Within PET-OMat-S (machine-learned potential), CaEu2La3Zn3In3 (Imm2) is found to have a volume per atom of 28.9 Å³ per atom.
Within M06-SX, Ta2WIr (Fm-3m) is found to have a volume per atom of 16.5 Å³ per atom.
Within rev-vdW-DF2, Na3H2At (I4/mmm) (-2% biaxial strain in the (001) plane) is found to have a volume per atom of 20.9 Å³ per atom.
Ca4SiGe (R-3m) was studied in LDA, where its volume per atom equals 28.6 Å³ per atom.
Within PET-MAD-S 1.6+D3(BJ) (machine-learned potential), magnesium sulfide (#136) ((110) in-plane biaxial strain of +2%) is found to have a volume per atom of 23.7 Å³ per atom. In the lab, unstrained MgS (Fm-3m) shows a volume of 17.61 Å³/atom (diffraction).
CdAt2 (#137) was studied in RS-DDH, where its calculated E_gap equals 2.56 eV.
Within HSE06, TaIr7 (#225) is found to have a VRH Poisson's ratio of 0.226, a polycrystalline longitudinal elastic wave velocity v_l of 5.677 km s⁻¹, a transverse sound velocity v_t of the polycrystalline aggregate of 3.377 km s⁻¹ and a θ_D from the mean sound velocity of 458.3 K.
Within SevenNet-0 (machine-learned potential), PdZn2 (P-3m1) is found to have a volume per atom of 15.1 Å³ per atom.
Within r²SCAN, chromium disilicide (#139) is found to have a volume per atom of 11.6 Å³ per atom. Experiment gives CrSi2 (P6422) a volume of 12.02 Å³/atom (diffraction).
Cd3Hg3Se2Te4 (#8) (+1.2% uniaxial strain parallel to [010]) was studied in PET-MAD-S 1.6 (machine-learned potential) (remark: without LO-TO splitting), where its ω_max(Γ) equals 168 cm^-1.
Within PBEsol, Cd2Nb2S7 (C2/m) is found to have a formation energy from the elements of -0.62 eV atom⁻¹.
YSeO3F (#11) (+0.75% uniaxial strain parallel to [100]) was studied in SCAN0, where its calculated min. direct gap equals 6.514 eV.
Within TM, SeTe2 (#1) ((001) in-plane biaxial strain of +0.5%) is found to have a calculated min. direct gap of 0.821 eV.
Within r²SCAN, Al4P3Sb (#38) is found to have a mass density of 2.966 g/cc, an avg. NN distance r_NN of 2.410 Å, an a-axis length of 3.994 Å, a cell length b of 8.000 Å, a lattice constant c of 11.30 Å and an average Al-site bond length (4 nearest neighbors) of 2.450 Å.
nickel nitride (#187) (same cell size and shape as Mn3N) was studied in r²SCAN (remark: without LO-TO splitting), where its ω_max(Γ) equals 573 cm^-1.
Within HSE06, Pt3Ni2Au (#123) (at 2.5 GPa) is found to have a calculated E_gap of 0.00 eV.